Task: estimate the HSEsol result for ordered Ga0.25Al0.75As (P-43m).
Answer: computed smallest direct gap 2.00 eV, computed band gap including spin-orbit coupling 1.78 eV, D_calc 4.16 g/cm3 and formation energy ΔE_cp relative to the most competing phases 3 meV per atom
When Ga0.25Al0.75As (alloy, F-43m) is measured, the smallest direct gap is 2.42 eV (300 K, Schottky barrier photoresponse) and the band gap is 2.0 eV (300 K, indirect, Schottky barrier photoresponse).

Q: What does HSEsol give for defect chalcopyrite cadmium gallium telluride?
A: The computed smallest direct gap is 1.98 eV, the computed band gap including spin-orbit coupling is 1.64 eV, the D_calc is 5.75 g/cm3 and the formation energy ΔE_cp relative to the most competing phases is -17 meV per atom.
Experimentally, CdGa2Te4 (I-4) has a density of 5.77 g/cm³ (defect chalcopyrite).

Task: estimate the HSE result for InGaSnO5 (P2/m).
Answer: computed smallest direct gap 3.29 eV, D_calc 6.22 g/cm3 and formation energy ΔE_cp relative to the most competing phases 9 meV per atom

Task: estimate the HSE result for ordered Mg0.8Cd0.2Se (P3m1).
Answer: computed smallest direct gap 2.58 eV

Q: What does HSE give for Si2(CN2)N2 (Aea2)?
A: The computed smallest direct gap is 5.86 eV, the D_calc is 2.23 g/cm3 and the formation energy ΔE_cp relative to the most competing phases is 99 meV per atom.

Q: What does HSE give for fresnoite (Ba2TiSi2O8)?
A: The computed smallest direct gap is 5.93 eV and the computed band gap including spin-orbit coupling is 5.85 eV.

Q: What does HSE give for CsCuZrSe3 (Cmcm)?
A: The computed smallest direct gap is 1.04 eV.

Q: What does B3LYP give for LiSrN (P42/mmc)?
A: The computed smallest direct gap is 2.24 eV, the computed band gap including spin-orbit coupling is 1.66 eV, the D_calc is 3.30 g/cm3 and the formation energy ΔE_cp relative to the most competing phases is -28 meV per atom.

Task: estimate the r2SCAN+U result for Li11FeW7O28 (Cm).
Answer: computed smallest direct gap 2.74 eV and computed band gap including spin-orbit coupling 2.71 eV

Task: estimate the HSE result for BaGeS3 (P21/c).
Answer: computed smallest direct gap 3.68 eV

Task: estimate the HSE result for Mg2Ge3O8 (C2/m).
Answer: computed smallest direct gap 5.60 eV and computed band gap including spin-orbit coupling 5.32 eV

Q: What does HSE give for Na4CdP2 (R-3m)?
A: The computed smallest direct gap is 1.58 eV, the computed band gap including spin-orbit coupling is 1.40 eV, the D_calc is 2.38 g/cm3 and the formation energy ΔE_cp relative to the most competing phases is -1 meV per atom.

Q: What does r2SCANh give for ZnIn2SnP4 (I-42m)?
A: The computed smallest direct gap is 1.60 eV, the computed band gap including spin-orbit coupling is 1.57 eV, the D_calc is 4.64 g/cm3 and the formation energy ΔE_cp relative to the most competing phases is 8 meV per atom.

Task: estimate the r2SCANh result for RbPd3O6 (C2/m).
Answer: computed smallest direct gap 1.64 eV, computed band gap including spin-orbit coupling 1.56 eV, D_calc 5.07 g/cm3 and formation energy ΔE_cp relative to the most competing phases -3 meV per atom

Task: estimate the r²SCAN result for CsZnPO4 (Pna21).
Answer: computed smallest direct gap 4.77 eV

Q: What does HSE give for PrVO4 (I41/a) (remark: 4f levels left out)?
A: The computed smallest direct gap is 4.71 eV.
In the lab, PrVO4 (I41/amd) shows a band gap of 3.06 eV (optical absorption).